First-principles data

Ba3HfTi2O9 (space group Cmm2), neutral Cu interstitial, 30-atom cell, from the pure elements by DFT (PBE) (remark: doubtful: it includes the strain energy of another functional's geometry) → E_form 5.2 eV
SnPBr (space group Cm, No. 8) by DFT (PBEsol) (remark: doubtful) → hole eff. mass (directional harmonic avg.) 0.311 mₑ
tetragonal potassium hydrogen fluoride, (100)-oriented surface, 8.2-Å-thick slab by DFT (LDA) → surface formation energy 0.4 J/m2
ordered PdGe0.5Si0.5 (space group Pmn2_1, No. 31), substitutional indium impurity at the germanium site, x_In = 12.5% by SCAN → mean density of states in a window of roughly ±0.4 eV centred on EF 0.258 states/eV per atom
ordered GeSe0.25S0.75 (space group Pm, No. 6) by PET-OMAD-S (machine-learned potential) (remark: doubtful: it includes the strain energy of another functional's geometry) → E_form -0.3 eV per atom
W2MoSi6, (001) film, about 10 Å thick ({100} on the underlying tetragonal axes), with Ta for the outermost W by DFT (PBE) → mean density of states in a window of roughly ±0.2 eV centred on EF 0.457 states/eV per atom
ZrTi5N6 (space group C2/m), (010) surface, 4.6 Å film by MACE-MPA-0 (machine-learned potential) → surface formation energy 2.8 J/m2
AuYS2 (space group P3m1, No. 156), (11-20)-oriented surface, 11.0-Å-thick slab by revPBE → EA 3.3 eV
β-digallium triselenide (space group Cc, No. 9), (010)-oriented surface, 17.5-Å-thick slab by optB86b-vdW → calculated lowest direct bandgap 1.243 eV; vs expt.: bulk Ga2Se3 (β, Cc): band gap 1.98 eV (300 K, electrical)
Li2Sr6SbAsO12 (space group R-3, No. 148) by DFT (r2SCAN) (remark: doubtful: it includes the strain energy of another functional's geometry) → E_form -2.6 eV per atom
ordered Ga0.25Al0.75P0.5As0.5 (space group P1, No. 1) by DFT (PBEsol) → lattice parameter a 3.938 angstrom, lattice parameter b 6.817 angstrom, lattice constant c 6.820 angstrom
In5GaPSb2As3 (space group Cm) by DFT (PBE) → mean interatomic distance between antimony and its 4 nearest neighbouring atoms 2.819 angstrom, mean interatomic distance between arsenic and its 4 nearest neighbouring atoms 2.662 angstrom
ordered Ti0.5Zr0.5O2 (space group I-4m2, No. 119) by DFT (PBE) → V/N 13 Å^3/atom
Mo3InTe3 (space group P6_3/m, No. 176), (0001)-oriented surface, 9.2-Å-thick slab by DFT (PBE) → EA 4.3 eV
WGeSi (space group I4mm, No. 107) by SevenNet-0 (machine-learned potential) → bulk elastic modulus 183 GPa
α-ThSi2-type lanthanum disilicide, substitutional indium impurity at the silicon site, 1 in every 20 substituted by r²SCAN+SOC → mean density of states in a window of roughly ±0.4 eV centred on EF 0.439 states/eV per atom
ordered Na0.5Li0.5Ba0.75Sr0.25H3 (space group P-4m2, No. 115), substitutional mercury impurity at the lithium site, 1 in every 4 substituted by PBE+D3(BJ) (remark: doubtful: it includes the strain energy of another functional's geometry) → substitution energy E_sub 3.4 eV
gallium(III) phosphide (GaP), (110)-oriented surface, 7.8-Å-thick slab by DFT (r2SCAN) → EA 4.1 eV; vs expt.: electron affinity 3.74 eV ((110) face, photoemission ionisation energy less the band gap)
ordered AlSe0.5S0.5 (space group P-6m2, No. 187), neutral aluminum vacancy (next to 1 Al and 3 Se), 32-site supercell, all Δμ = 0 relative to the elemental phases by DFT (LDA) (remark: doubtful: it includes the strain energy of another functional's geometry) → E_form 2.5 eV
TaNbC (space group P3m1, No. 156), substitutional scandium impurity at the niobium site, 1 in every 9 substituted by DFT (r2SCAN) → mean density of states in a window of roughly ±0.4 eV centred on EF 0.355 states/eV per atom
delta′-niobium mononitride (space group P6_3/mmc, No. 194), neutral nitrogen self-interstitial, 36-atom supercell, N-rich conditions by DFT (r2SCAN) (remark: doubtful: it includes the strain energy of another functional's geometry) → E_form 5.2 eV
Mg2CdZn3O6 (space group R3), neutral Mg interstitial, 24-atom cell, from the pure elements by DFT (PBE) (remark: doubtful: it includes the strain energy of another functional's geometry) → E_form 1.6 eV
PdAuPb8 (space group C222, No. 21) by PET-MAD-S 1.6 (machine-learned potential) (remark: doubtful: the cell and its end members may not have kept one structure) → AuPb4–PdPb4 mixing energy (Ccce endmembers as reference) -3.181 meV atom⁻¹
BiSb3Te5Se, two-dimensional structure by DFT (PBEsol) → E_mix (reference: BiSb3Te6 and BiSb3Se6 sheets of the same type) 9.688 meV atom⁻¹
RuOCl2 (space group Immm), sheet, 1 layer by DFT (LDA) (remark: doubtful: it includes the strain energy of another functional's geometry) → E_form -1.0 eV per atom
IrNi2Cu (space group Pmmm, No. 47) by DFT (PBE) → mean density of states in a window of roughly ±0.2 eV centred on EF 1.390 states/eV per atom, average vF 2.074 10⁵ m/s
Na3As-type trisodium antimonide, (0001)-oriented surface, 19.1-Å-thick slab by DFT (PBE) → surface formation energy 0.3 J/m2
InBiSb4Se6Te3, two-dimensional structure by DFT (PBEsol) (remark: doubtful) → EA 4.7 eV
cesium hexabromoplatinate(IV) (Cs2PtBr6), (110)-oriented film, film thickness ~8 Å by hybrid DFT (HSE06) → calculated lowest direct bandgap 2.758 eV
ordered Hf0.5Zr0.5N (space group P-6m2, No. 187), (11-20)-oriented surface, 4.7-Å-thick slab by DFT (PBE) → mean density of states in a window of roughly ±0.2 eV centred on EF 0.647 states/eV per atom
AuIn2 (space group P4/nmm, No. 129) by DFT (PBE) → lattice parameter a 3.542 angstrom, lattice constant c 11.47 angstrom
K2MgCl4 (space group I4/mmm, No. 139) by HSE06@PBE → calculated band gap Eg 6.3 eV